DFT results

Crystal; Symmetry; observed; Method; Remark; Result
half-Heusler MnIrSn; -; -; B3LYP; -; spin moment of Mn 4.14 μB
holmium manganite (HoMnO3); P63cm, no. 185; ordered moment = 3.5 μB (hexagonal YMnO3 type, for Mn, neutron diffraction); DFT (LDA); 4f moments left out; spin moment of Mn 2.91 μB
L21 Cu2MnAl; -; ordered moment = 3.7 μB (for Mn, 77 K, neutron diffraction); SCAN; -; spin moment of Mn 3.67 μB
CsMnBr3; P63/mmc; ordered moment = 3.5 μB (CsNiCl3 type, for Mn, 4.5 K); DFT (LDA); -; spin moment of Mn 4.17 μB
SrMn2As2; P-3m1, no. 164; ordered moment = 3.6 μB (trigonal CaAl2Si2-type, for Mn, neutron diffraction); DFT (LDA); -; spin moment of Mn 2.74 μB
BaMnF4; Cmc21; ordered moment = 4.8 μB (for Mn, neutron diffraction); PBE+U; -; spin moment of Mn 4.21 μB
manganese(II) sulfate (MnSO4); Cmcm, no. 63; ordered moment = 4.8 μB (for Mn, 4.2 K, neutron powder diffraction); revPBE; -; spin moment of Mn 4.15 μB
Mn2Al3Si3O11(OH)3; P21/m, no. 11; -; r²SCAN+D3; D3 may have made this false; spin moment of Mn 4.23 μB
Mn3Al2Si3O12 garnet; -; -; HSEsol; -; spin moment of Mn 4.33 μB
mullite-type BiMn2O5; -; -; HSE06+D3; -; spin moment of Mn 3.26 μB
L21 Ru2MnSi; -; -; AM05; -; spin moment of Mn 2.85 μB
Pb2MnO4; P-421c, no. 114; -; r²SCAN+rVV10; -; spin moment of Mn 2.46 μB
scacchite (manganese chloride); R-3m, no. 166; -; vdW-DF3-opt2; -; spin moment of Mn 4.31 μB
Heusler Ru2MnGa; Fm-3m, no. 225; -; rev-vdW-DF2; -; spin moment of Mn 2.54 μB
full-Heusler Mn2VGa; -; ordered moment = 1.28 μB (for Mn, with roughly 8% anti-site disorder, at 6 K, by neutron diffraction), ordered moment = 0.7 μB (for V, with roughly 8% anti-site disorder, at 6 K, by neutron diffraction); r²SCANh; -; "spin moment of Mn 3.83 μB; spin moment of V 2.34 μB"
helvine (Be3Mn4Si3O12S); -; -; BLYP; -; spin moment of Mn 3.97 μB
Ni2In-type MnPtGa; -; -; RPBE; -; spin moment of Mn 3.79 μB
BaMn2Sb2; I4/mmm, no. 139; ordered moment = 3.83 μB (for Mn, at 6 K, by neutron diffraction, on a single crystal); RPBE; -; spin moment of Mn 3.87 μB
L12-ordered Mn3Ir; -; ordered moment = 2.6 μB (L12 (AuCu3 type), for Mn); optB86b-vdW; -; spin moment of Mn 2.53 μB
MnNi; P4/mmm, no. 123; MnNi (ordered, alternate (001) Ni and Mn layers): ordered moment = 4 μB (for Mn, neutron diffraction); hybrid DFT (HSE06); -; "spin moment of Mn 4.00 μB; spin moment of Ni 1.10 μB"
BiMnO3; C2/c; BiMnO3 (monoclinic perovskite, C2): ordered moment = 3.2 μB (for Mn, 20 K, neutron powder diffraction); MS2; -; spin moment of Mn 3.24 μB
Na2MnGe2Se6; I4/mcm, no. 140; -; PBE+D3; D3 may have made this false; spin moment of Mn 4.06 μB
K2Mn(SO4)2·2H2O; P-1, no. 2; -; optB88-vdW; -; spin moment of Mn 4.17 μB
Mn15Si26; I-42d; -; HSE06+D3; -; spin moment of Mn 2.10 μB